Calculations on Ga4TeSe2S (#8) with r2SCAN+D3(BJ) yield a volume of 25 Å³/atom. With DFT-PBEsol, we obtain for the (001) pyrite-type palladium diantimonide surface (t_film = 6.6 Å) a work function of 4.6 eV. With DFT-PBEsol, we obtain for a neutral interstitial hydrogen atom in InAlGa2O6 (#1) (30-atom host supercell, chemical potentials taken from the elemental phases) (remark: doubtful: it relaxed to a cell whose proportions differ from the given one's by over 8%) a defect formation energy of 0.7 eV. With PET-OMat-S (machine-learned potential), we obtain for the (11-20) LaCuGe surface (#194) (t_film = 8.6 Å) a surface energy of 1.2 J/m2. With revPBE, we obtain for the (11-20) TlIn surface (#166) (t_film = 5.2 Å) a surface energy of 0.3 J/m2. With HSE06@PBE, we obtain for the (11-20) surface of LaLuO3 (P3m1) (5.6 Å film) a computed smallest direct gap of 4.447 eV. In experiments on LaLuO3 (Pnma), the optical gap is 5.6 eV (at an unstated temperature, on a single crystal). With DFT-PBEsol, we obtain for Zn2AsBr (#3) an energy of formation of -0.3 eV/atom. With DFT-PBE, we obtain for a (010) film of BaScGeSi (about 8 Å thick (on the ordered crystal's own axes), with Al for the outermost Ge) a density of states within about 0.2 eV of the Fermi level of 0.879 states/eV per atom. Calculations on the (010) In2AsSb surface (#8) (t_film = 11.4 Å) with DFT-PBEsol yield a work function of 4.4 eV. With DFT-PBEsol, we obtain for a neutral native oxygen interstitial in HfZr2SiO8 (#82) (24-atom host supercell, chemical potentials taken from the elemental phases) a defect formation energy of 2.1 eV. Calculations on cubic barium titanate (#221) with DFT-r2SCAN yield an energy of formation of -3.4 eV/atom. When BaTiO3 (P4mm) is measured, the formation enthalpy is -1659.8 kJ/mol (298 K). With WC, we obtain for neutral antisite carbon on the silicon sublattice in SiC3 (#160) (in-plane biaxial strain of -0.75%, (0001) orientation (pseudocubic {111}), 28-atom simulation cell) a computed widest gap near the Fermi level of 1.485 eV and a computed gap between filled and empty levels of 1.485 eV. Calculations on cesium hexachloroplumbate(IV) (#139) with DFT-PBEsol yield a volume of 31 Å³/atom. Measurements on Cs2PbCl6 (Fm-3m) find a volume of 31.39 Å³/atom (diffraction). Calculations on NbWSi4 (#12) with DFT-PBE yield a density of states within about 0.4 eV of the Fermi level of 0.269 states/eV per atom. Calculations on the (001) surface of W2MoSi6 (C222) (13.2 Å film) with r2SCAN+rVV10 yield a work function of 4.3 eV. Calculations on neutral antisite silicon on the cobalt sublattice in Co2NiSi6 (#71) (periodic cell with 36 atoms) with DFT-r2SCAN yield a density of states within about 0.4 eV of the Fermi level of 0.212 states/eV per atom.